Computed values

At the PBEsol level, an atomically thin sheet of Ag$_3$Ga$_3$Se$_2$STe$_3$ (remark: doubtful) shows a work function Φ of 5.22 eV.
According to r²SCAN, ScNbC2 (R-3m) (+1% biaxial strain in the (0001) plane) has a DOS at E$_F$ of 0.136 states/eV per atom.
According to MACE-MPA-0 (machine-learned potential), Li$_6$BiAs (P4/mmm) has a VRH shear modulus G of 25.25 GPa, a Hill-averaged Young's modulus of 59.18 GPa, an elastic stiffness coefficient c$_{11}$ of 77.73 GPa, an elastic stiffness coefficient c$_{12}$ of -10.19 GPa, an elastic stiffness coefficient c$_{13}$ of 23.20 GPa and an elastic stiffness coefficient c$_{33}$ of 42.57 GPa.
According to r²SCAN, CaGa2 (R-3m) (remark: doubtful: it includes the strain energy of another functional's geometry) has a formation energy from the elements of -0.40 eV per atom. Experiment gives CaGa2 (P63/mmc) a formation enthalpy of -116 kJ/mol (give or take 0.05, at 298 K, by liquid-gallium solution calorimetry).
At the PBEsol level, an atomically thin sheet of WSTe (remark: doubtful) shows an EA of 3.09 eV.
According to PBE, cubic Mg$_3$P$_2$ has a V/N of 21.9 Å^3/atom. Experiment gives it a volume of 21.65 Å³/atom (diffraction).
According to PBEsol, ordered VSi$_{1.5}$Ge$_{0.5}$ (Amm2) has a density of states within about 0.2 eV of the Fermi energy of 0.418 states/eV per atom.
According to PET-OMAD-S (machine-learned potential), TaPtSi$_2$ (Pmn2$_1$) has a formation energy from the elements of -0.45 eV per atom.
At the PBEsol level, MoAl (Cmmm) (uniaxial strain ∥ [100]: +4.5%) shows a frequency of the lowest Γ-point optical mode (negative values denote imaginary frequencies) of 116.5 cm-1.
At the MACE-MPA-0 (machine-learned potential) level, Fe$_3$Rh (Fm$\bar{3}$m) shows a formation energy from the elements of 0.00 eV per atom.
At the PBE+D3 level, zinc-blende GaN shows a total (electronic + ionic) dielectric constant of 10.7. When it is measured, the static permittivity is 9.4 (zincblende, 300 K).
According to PBE, ordered Cd$_{0.2}$Hg$_{0.8}$S (I$\bar{4}$m2) (under uniaxial strain of +4.5% in the [110] direction, other dimensions fixed) has a mean distance to the closest neighbouring atom of 2.630 angstrom, a minimum first-shell distance around S of 2.613 angstrom and a longest S–neighbour distance in the first coordination sphere of 2.638 angstrom.
At the MACE-MPA-0+D3(BJ) (machine-learned potential) level, marcasite-type RuP$_2$ (Pnnm) (remark: without LO-TO splitting) shows a highest-frequency Γ mode without LO–TO splitting of 444 cm-1.
According to vdW-DF-C09, MnCoAlSi (F-43m) (+1.5% uniaxial strain along [111], other dimensions held) has a calculated E$_{gap}$ of 0.00 eV.
According to PBE, TaNb3As2P2 (Cm) (+1.6% uniaxial strain along [100]) has an a of 12.28 angstrom, a lattice parameter b of 3.368 angstrom, a lattice parameter c of 6.835 angstrom, a theoretical density of 8.236 g/cm³, a mean distance to the closest neighbouring atom of 2.567 angstrom and a minimum first-shell distance around Nb of 2.545 angstrom.
According to PBE, Li$_8$PbO$_6$ (R$\bar{3}$) (uniaxial strain ∥ [0001]: +0.8%) has a calculated E$_g$ (direct) of 2.684 eV.
According to optB88-vdW, WSnS$_3$Te (P$\bar{6}$m2) (remark: doubtful: it includes the strain energy of another functional's geometry) has a formation energy from the elements of -0.39 eV per atom.
According to PBE, ordered Ta$_{0.5}$Nb$_{0.5}$C (Pmma) has a theoretical density of 9.364 g/cm³, a mean distance to the closest neighbouring atom of 2.137 angstrom, an a of 4.436 angstrom, a lattice parameter b of 3.709 angstrom, a lattice parameter c of 6.421 angstrom and a mean distance d$_{avg}$ of the 4 nearest atoms from the C site of 2.160 angstrom.
According to LDA, Ta$_3$W$_5$ (Pmmm) has a density of states within about 0.2 eV of the Fermi energy of 0.507 states/eV per atom, a VRH shear modulus G of 119.2 GPa, a Hill-averaged Young's modulus of 315.5 GPa, a Poisson's ratio ν$_H$ in the Hill approximation of 0.323, a polycrystalline longitudinal elastic wave velocity v$_l$ of 4.902 km/s and a transverse sound velocity v$_t$ of the polycrystalline aggregate of 2.505 km/s.
At the PBEsol level, Pb$_2$HfSnO$_6$ (I4mm) shows a V/N of 13.8 Å^3/atom.
At the GFN1-xTB (tight binding) level, TaW6 (I4/mmm) shows an elastic stiffness coefficient c$_{44}$ of 181.7 GPa.
At the TPSS level, Ta (Im-3m) shows a V/N of 17.9 Å^3/atom. As measured, it has a volume of 18.06 Å³/atom (diffraction).
According to r²SCAN, cubic SbNa3 (Fm-3m) has a V/N of 25.7 Å^3/atom. As measured, SbNa3 (P63/mmc) has a volume of 29.48 Å³/atom (diffraction).
At the SevenNet-l3i5 (machine-learned potential) level, ordered Ta$_{0.5}$Nb$_{0.5}$P (Imm2) shows a bulk modulus K of 203 GPa.